Simulation summary

| compound | space group | lab value | theory | remark | volume per atom [Å³/atom] |
|---|---|---|---|---|---|
| Rh₄Pt₅ | I4/mmm | - | r²SCAN | - | 14.6 |
| ZrTeS₄ | C2/m | - | rVV10 | - | 24.2 |
| Ti₂N₂Se | C2/m | - | r²SCAN | - | 12.8 |
| Pt₂Ni₂Cu₃Ru | I4mm | - | r²SCAN | doubtful | 12.7 |
| Na₂ScSbSe₄ | P2/m | - | GGA-PBEsol | - | 24.0 |
| BeZn₄Se₃Te₂ | Imm2 | - | PET-OMAD-S+D3(BJ) (machine-learned potential) | - | 22.6 |
| InGa2BAs4 | R3m | - | GGA-PBEsol | - | 21.7 |
| tungsten monophosphide | P6̄m2 | WP (Pnma): volume = 14.39 Å³/atom (diffraction) | r²SCAN-L | - | 14.6 |
| ScRu₄Sn₆ | I4̄2m | - | SevenNet-l3i5 (machine-learned potential) | - | 21.3 |
| quadruple perovskite YMn₃Al₄O₁₂ | - | - | r²SCAN | not the ground state | 9.2 |
| Hf₃TiZr₈N₄ | C2/m | - | r²SCAN | - | 17.8 |
| BaPdIn | C2/m | - | r²SCAN | - | 29.4 |
| tellurium disulfide | C2 | - | PET-OMAD-S+D3(BJ) (machine-learned potential) | doubtful: this method may have relaxed the cell to another structure than the given one | 22.2 |
| ZnNbF₆ | Immm | - | PET-MAD-S 1.6 (machine-learned potential) | - | 15.9 |
| HfZr₂C₃ | P3̄m1 | - | r²SCAN | - | 12.9 |
| Pd₈Se₇S | P1 | - | GGA-PBEsol | - | 19.1 |